| Compound | Space group | Case | Theory | Result | measured |
|---|---|---|---|---|---|
| NiCo5Al4 | P4/mmm | at 5 GPa | DFT (PBEsol) | density of states within about 0.2 eV of the Fermi level 0.643 states/eV per atom; spin polarisation near the Fermi level -46.36 %; largest spin moment on one atom 0.869 μB | - |
| CO2 | Fm-3m | - | rVV10 | volume 7.9 Å³ per atom | CO2 (Pa-3): volume 14.82 Å³/atom (150 K, diffraction) |
| ordered Cd₀.₅Hg₀.₅Te₀.₇₅S₀.₂₅ | P1 | uniaxial [001] strain of -3%, laterally clamped | PET-OMAD-S (machine-learned potential) | energy relative to the unstrained cell 4.877 meV/atom; uniaxial stress, positive in tension -1.658 GPa | - |
| PbMg₂Se₂Te | Cmc2₁ | - | DFT (r2SCAN) | volume 31.6 Å³ per atom | - |